Calculated properties

Within GGA-PBEsol, TiVSi4 (F222) is found to have a unit-cell edge length a of 4.653 Å, a lattice constant b of 8.042 Å, a unit-cell parameter c of 8.390 Å, a ρ of 4.467 g cm⁻³, a mean nearest-neighbour (NN) spacing of 2.482 Å and a shortest interatomic distance of 2.474 Å.
Arsenic at the germanium position in Ge2 Si1 Sn1 (P-4m2) (1 out of 16) was studied in r2SCAN meta-GGA, where its unit-cell edge length a equals 4.130 Å, its unit-cell parameter c equals 5.851 Å, its average nearest-neighbor distance at the 4-coordinate dopant site equals 2.579 Å and its relative change in mean atomic volume equals 0.747 %.
Li4PH (C2/c) was studied in GGA-PBEsol, where its unit-cell edge length a equals 7.511 Å, its lattice constant b equals 12.14 Å and its unit-cell parameter c equals 5.310 Å.
Within GGA-PBEsol, O2 Si1 (I-4m2) is found to have a unit-cell edge length a of 7.247 Å and a unit-cell parameter c of 12.22 Å.
Nb1 Ru2 Ti1 (Fm-3m) was studied in GGA-PBE, where its unit-cell edge length a equals 6.255 Å, its ρ equals 9.306 g cm⁻³, its mean nearest-neighbour (NN) spacing equals 2.709 Å and its shortest interatomic distance equals 2.709 Å.
In the lab, N2 O1 Si2 (Cmc21) shows a = 8.871, b = 5.491, c = 4.85 Å (diffraction, on the paper's own axes) and a density of 2.8 g/cm³ (theoretical (fully dense) density). N2 O1 Si2 (Cmc21) was studied in GGA-PBEsol, where its unit-cell edge length a equals 8.921 Å, its lattice constant b equals 5.518 Å, its unit-cell parameter c equals 4.865 Å, its ρ equals 2.779 g cm⁻³, its mean nearest-neighbour (NN) spacing equals 1.669 Å and its shortest interatomic distance equals 1.631 Å.
Fe substituting for Ni in Co3NiSi8 (I4/mmm) (1 in 4) was studied in GGA-PBE, where its unit-cell edge length a equals 5.370 Å, its unit-cell parameter c equals 10.73 Å, its average nearest-neighbor distance at the 8-coordinate dopant site equals 2.315 Å and its relative change in mean atomic volume equals -0.069 %.
Within GGA-PBEsol, Pb4SnSe5 (I4/mmm) is found to have a unit-cell edge length a of 4.293 Å and a unit-cell parameter c of 30.36 Å.